formula & symmetry & measured & theory & remark & K$_{0}$ [GPa] \\
\hline
MnPdNi$_{6}$ & No. 123 & - & PET-OMat-S (machine-learned potential) & - & 178 \\
Ta$_{4}$CN$_{3}$ & No. 221 & - & PBEsol & - & 356 \\
aluminum nitride & No. 225 & bulk modulus 295 GPa (powder, diamond anvil cell equation of state) & PBE & - & 247 \\
VRuSi & No. 189 & - & PET-OMat-S (machine-learned potential) & - & 205 \\
AuSiAs & No. 216 & - & PBEsol & - & 109 \\
HgZn$_{5}$S$_{5}$Te & No. 156 & - & Stillinger-Weber (force field) & - & 86 \\
Heusler TiRu$_{2}$Al & - & - & MACE-MPA-0 (machine-learned potential) & - & 199 \\
cubic perovskite cesium manganese fluoride & - & - & PBE+U & not the ground state & 59 \\
ScGaN2 & P4/mmm & - & SevenNet-l3i5 (machine-learned potential) & - & 208 \\
rhombohedral germanium telluride & - & bulk modulus 49.9 GPa & r²SCAN+rVV10 & - & 37 \\
YAl2N3 & P-3m1 & - & PBE & - & 201 \\
Li$_{2}$TaVO$_{6}$ & No. 148 & - & MACE-MPA-0+D3(BJ) (machine-learned potential) & - & 155 \\